Computed values

- cubic BAs in F-43m: r2SCAN+D3(BJ)-ATM computed min. direct gap 3.448 eV; vs lab value: smallest direct gap 4.12 eV (298 K, ellipsometry)
- BAlN2 in P-6m2: r2SCAN0 computed min. direct gap 5.318 eV
- ordered PbS0.2Se0.4Te0.4 in R3m, +2.4% biaxial strain in (0001), no Poisson relaxation: DFT-HSE06 computed min. direct gap 0.981 eV
- ordered Mg0.5Zn0.5Ga2O4 in F-43m: DFT-PBE computed min. direct gap 3.029 eV; vs lab value: Mg0.5Zn0.5Ga2O4 (alloy, Fd-3m): band gap 4.75 eV (optical absorption)